DFT results

In experiments on MnAs (NiAs type, P63/mmc), the ordered moment is 2.7 μB (powder, for Mn, 293 K, magnetic form factor extrapolated to zero scattering vector, neutron diffraction). We ran PBE on MnAs (Pnma) and found that its near-Fermi-level density of states (DOS, window half-width ≈ 0.2 eV) is 0.555 states/eV per atom, its spin polarization P close to the Fermi level is -40.64 % and its maximum spin magnetic moment on a single atom is 1.737 Bohr magnetons. When the (11-20) surface of wurtzite SiGe (P63mc) (11.9 Å film, hydrogen-capped) is calculated with r²SCAN (remark: doubtful: it includes the strain energy of another functional's geometry), the γ (relative to bulk and molecular H2) is 0.243 J/m². We ran PBEsol on Cr(Ni) (site 1 of 2) in Hf1 Ni2 O6 Ti1 (R3) (1/8 substitution) and found that its net μ_spin per cell is 16 Bohr magnetons. When BaS (cubic, Fm-3m) is measured, the ionisation energy is 4.9 eV (298 K, photoelectric threshold). When the B1 barium sulfide (110) surface (15.7 Å thick) is calculated with PBEsol, the E_vac − E_VBM is 3.8 eV. We ran r²SCAN on In substituting for Si (site 2 of 4) in Zr3TiSi4 (Pm) (1 in 16) and found that its lattice constant a is 5.286 angstrom, its cell parameter along the b axis is 3.778 angstrom, its lattice parameter c is 6.944 angstrom, its mean distance between the dopant and its 9 nearest neighbours is 2.805 angstrom and its ΔV/V (per-atom volumes) is 2.006 %. When Al6 Co2 Ni1 Pt1 Rh2 (Imm2) is calculated with PBEsol, the calculated bandgap is 0.0 eV. When the nickel monoaluminide (11-20) surface (R-3m) (5.5 Å thick) is calculated with r²SCAN, the E_surf is 1.9 J/m². When the Al3 Ga1 Sb4 (11-20) surface (R3m) (4.4 Å thick) is calculated with r2SCAN+D3(BJ), the EA is 3.7 eV. When Sb(Sn) (site 3 of 4) in Ag1 Au1 Pd4 Sn4 (Pm) (25% Sb-doped) is calculated with r²SCAN, the lattice constant a is 5.661 angstrom, the cell parameter along the b axis is 4.458 angstrom, the lattice parameter c is 7.811 angstrom, the mean distance between the dopant and its 8 nearest neighbours is 2.917 angstrom and the ΔV/V (per-atom volumes) is 0.819 %. When Ga3AlAs3Sb (Pmm2) is calculated with PBEsol, the shear modulus (VRH average) is 38.74 GPa and the modulus of elasticity (Hill average) is 96.95 GPa. When AlB2-type yttrium diboride (P6/mmm) is calculated with r²SCAN, the C33 is 358.6 GPa, the C44 is 166.9 GPa, the ν (Hill average) is 0.142, the polycrystalline P-wave velocity is 8.647 km/s, the transverse elastic wave velocity in the polycrystal is 5.586 km/s and the Debye temperature from elastic constants is 794.0 K. We ran r²SCAN on P(i)× in Na1 P1 Sn1 (P63mc) (24-atom supercell) and found that its net μ_spin per cell is 1 Bohr magnetons and its maximum spin magnetic moment on a single atom is 0.193 Bohr magnetons. When V(B)× (3-fold site) in B2 N1 P1 (P3m1) (relative to the pure elements, supercell of 36 atoms) is calculated with LDA (remark: doubtful: it includes the strain energy of another functional's geometry), the defect formation enthalpy ΔHf is 0.4 eV. When a neutral Al-on-As antisite (3-fold site) in AlB3P2As2 (R3m) (32-atom cell, from the pure elements) is calculated with PET-OMat-S (machine-learned potential), the defect formation enthalpy ΔHf is 2.3 eV. We ran PBEsol on Al3 Ni2 Ru1 (Cmmm) and found that its near-Fermi-level density of states (DOS, window half-width ≈ 0.2 eV) is 0.456 states/eV per atom, its shear modulus (VRH average) is 78.18 GPa, its modulus of elasticity (Hill average) is 206.0 GPa, its ν (Hill average) is 0.317, its polycrystalline P-wave velocity is 6.574 km/s and its transverse elastic wave velocity in the polycrystal is 3.401 km/s. We ran SevenNet-l3i5 (machine-learned potential) on Mo1 N2 W1 (P3m1) and found that its bulk modulus is 385 GPa. When V(Nb)× in niobium disilicide (P3212) (27-site supercell, μ_Nb at the Nb-rich limit) is calculated with MACE-MPA-0 (machine-learned potential), the defect formation enthalpy ΔHf is 3.6 eV. We ran PBEsol on the Ir1 La1 P1 (110) surface (I41md) (5.8 Å thick) and found that its work function φ is 3.3 eV. We ran PBEsol on the (11-20) surface of GeSiCSn (P3m1) (5.6 Å film) and found that its ⟨dNN⟩ is 2.046 angstrom, its film thickness (nucleus to nucleus) is 4.672 angstrom and its minimum interatomic distance is 1.771 angstrom. Measurements on ScS (Fm-3m) find a = 5.166 Å (diffraction). We ran PBE on rock-salt scandium monosulfide and found that its lattice constant a is 5.222 angstrom. We ran SevenNet-0 (machine-learned potential) on the Co1 Cu2 Ni1 (100) surface (I-4m2) (5.3 Å thick) and found that its E_surf is 1.7 J/m². We ran r²SCAN on V(Si)× in Ge1 O8 Si2 Sn1 (C2/m) (36-atom supercell) and found that its net μ_spin per cell is 3.927 Bohr magnetons and its maximum spin magnetic moment on a single atom is 0.585 Bohr magnetons. We ran PBEsol on the Ag1 Ba2 Sb1 (110) surface (Fm-3m) (11.6 Å thick) and found that its E_vac − E_VBM is 2.9 eV. When Al2 Ga3 In1 Sb6 (P3m1) is calculated with PBEsol, the enthalpy of formation is -0.1 eV atom⁻¹.